YHf2N3 [P-3m1] by DFT (LDA) -> DOS near E_F (about ±0.2 eV) 0.235 states/eV per atom
CuPdSr2 [No. 160], -1% biaxial strain in the (11-20) plane by DFT-PBEsol -> DOS near E_F (about ±0.2 eV) 0.646 states/eV per atom, average electron speed at the Fermi level 4.597 10⁵ m/s, E(ε) − E(0) 0.923 meV/atom, average in-plane stress (tensile positive) -0.461 GPa
Al, -3.6% uniaxial strain along [111], other dimensions held by LAK -> DOS near E_F (about ±0.2 eV) 0.323 states/eV per atom, average electron speed at the Fermi level 15.82 10⁵ m/s, polarization-averaged intraband plasma energy 12.45 eV, in-plane Drude plasma frequency 12.62 eV, c-axis Drude plasma frequency 12.10 eV, directionally averaged resistivity–mean free path product 5.419 10⁻¹⁶ Ω m²; vs observed: unstrained Al (Fm-3m): plasma energy = 14.76 eV (Drude parameter), plasma energy = 15 eV, product of resistivity and mean free path = 7.6 10⁻¹⁶ Ω m² (single crystal, by Fuchs' model, residual resistivity against thickness)
In3Ni2 [No. 164], -1% biaxial strain in the (11-20) plane by WC -> DOS near E_F (about ±0.2 eV) 0.340 states/eV per atom